PBE0 predicts that Sc2S2Se (space group I-4m2) has a calculated energy gap of 1.97 eV.
GW (G₀W₀@PBE) gives Zr2GeSiO8 (space group I-4) (+3% biaxial strain in the (110) plane) a calculated energy gap of 5.50 eV.
PBE+D3 gives Sn3SSe5 (space group #156) a calculated energy gap of 0.42 eV. In experiments on Sn3SSe5 (alloy, P-3m1), the optical gap is 1.41 eV (300 K, piezoreflectance).
B3LYP gives TiO2 (space group #180) (-2% biaxial strain in the (10-10) plane) a calculated energy gap of 5.17 eV. In experiments on unstrained TiO2 (anatase, I41/amd), the band gap is 3.26 eV.
DFT (PBEsol) gives CoNiSi2 (space group #25) (+3% shear strain between [001] and [010]) a calculated energy gap of 0.00 eV.
HSE06@PBE gives ordered Ge0.5Si2.5N4 (space group #6) (-3% uniaxial strain along [010]) a calculated energy gap of 5.41 eV.
HSE06@PBE predicts that gamma-Ge3N4 (+2% biaxial strain in the (111) plane) has a calculated energy gap of 2.91 eV.
DFT-LDA gives ordered W0.5Mo0.5Se2 (space group #187) a calculated energy gap of 0.76 eV. As measured, W0.5Mo0.5Se2 (monolayer, P63/mmc) has an optical gap of 1.65 eV (monolayer, 12 K, photoluminescence).
DFT-LDA gives SnSi5Ge6 (space group Pmm2) (-1.5% uniaxial strain along [010]) a calculated energy gap of 0.26 eV.
HSE06@PBE predicts that ordered AlP0.75As0.25 (space group #38) (on the lattice of Ga4P3As) has a calculated energy gap of 2.05 eV.
LAK gives W7Nb (space group #115) (-0.8% uniaxial strain along [100]) a calculated energy gap of 0.00 eV.
r2SCAN meta-GGA predicts that ThIr2Si2 (space group #129) (+3% biaxial strain in the (001) plane, other dimensions held) has a calculated energy gap of 0.00 eV. In the lab, unstrained ThIr2Si2 (P4/nmm) shows a band gap of 0 eV (a metal, no gap).
WC gives Zr6CN5 (space group P-3m1) a calculated energy gap of 0.00 eV.
RPBE gives SrCuOS (space group #6) (-2% uniaxial strain along [100]) a calculated energy gap of 0.00 eV.
DFT-LDA predicts that SnMgSTe (space group #31) has a calculated energy gap of 0.50 eV.
DFT (PBEsol) gives ordered Si0.5Ge0.375Sn0.125 (space group #6) a calculated energy gap of 0.00 eV.
DFT (PBE) predicts that CrP (space group Fm-3m) has a calculated energy gap of 0.00 eV.
DFT (PBE) predicts that ordered CuCl0.75Br0.25 (space group #156) (+2.4% uniaxial strain along [1-100], other dimensions held) has a calculated energy gap of 0.32 eV.
DFT (PBE) predicts that Cr2Tl (space group #139) (+1% uniaxial strain along [001]) has a calculated energy gap of 0.00 eV.
HSE06@PBE predicts that Y2TaNbO8 (space group #115) (-0.5% biaxial strain in the (100) plane) has a calculated energy gap of 3.87 eV.
r²SCAN+rVV10 gives W2MoS4Se2 (space group #156) (+2% uniaxial strain along [0001]) a calculated energy gap of 0.91 eV.
DFT-LDA predicts that AlB3N4 (space group #44) has a calculated energy gap of 2.33 eV.
GW (G₀W₀@PBE) predicts that ScGaAl2N4 (space group #156) has a calculated energy gap of 4.15 eV.
DFT (PBEsol) predicts that SiAl (space group #65) has a calculated energy gap of 0.00 eV.